Simulation summary

* Ta2VC3 (Immm): DFT (PBE) V/N 10.5 A^3/atom
* Sn, (110) film, about 10 Å thick, with In for the outermost Sn: DFT (PBE) average nearest-neighbor distance ⟨d_NN⟩ 3.086 Å, thickness between the outermost atoms 8.498 Å, distance from a substituted site to the nearest host atom in the film 3.095 Å
* Hf3SSe4Te (P3m1), Br dopant on a Te site, 1 in 4: vdW-DF-cx (remark: doubtful) density of states N(E) averaged over approximately E_F ± 0.4 eV 0.164 states/eV per atom
* TiHfCN (P4/mmm): DFT (PBE) V/N 11.1 A^3/atom
* WFeCo2P2(100) (Pmn21), 7.2 Å film: DFT (PBEsol) density of states N(E) averaged over approximately E_F ± 0.2 eV 1.024 states/eV per atom, spin polarisation near the Fermi level -17.65 %, largest local magnetic moment (spin contribution) 1.672 μB
* NbW3S8 (Pmm2), As dopant on a S site (site 3 of 4), 1 in 16: GFN1-xTB (tight binding) density of states N(E) averaged over approximately E_F ± 0.4 eV 0.376 states/eV per atom
* MgCdZn2Te4 (Cm), (010) surface, 6.6 Å film: LAK electron affinity (EA) 3.39 eV
* Nb3Mo4 (C2/m): DFT (PBEsol) calculated electronic band gap 0.00 eV
* orthorhombic platinum silicide: revPBE calculated electronic band gap 0.00 eV; vs measured: band gap = 0 eV (B31, a metal, no gap)
* tetragonal tungsten disilicide(100) (I4/mmm), 6.5 Å film: DFT (PBE) WF 4.94 eV; vs measured: WSi2 (I4/mmm): work function = 4.7 eV (approximate mid-value of reported values)
* BiSbTe3 (P2/m): PET-OMat-S+D3(BJ) (machine-learned potential) (remark: without LO-TO splitting) highest-frequency Γ mode without LO–TO splitting 153 cm⁻¹; vs measured: BiSbTe3 (alloy, R-3m): highest zone-centre phonon = 155.5 cm⁻¹ (Raman)
* Cs2HgF4 (I4/mmm), S substituting for F (next to 1 Hg), under -1.5% of biaxial strain in the (001) plane (on the ordered crystal's own axes), 1 in 20: SevenNet-0 (machine-learned potential) (remark: doubtful: it relaxed to a cell whose proportions differ from the given one's by over 8%) substitutional energy 3.90 eV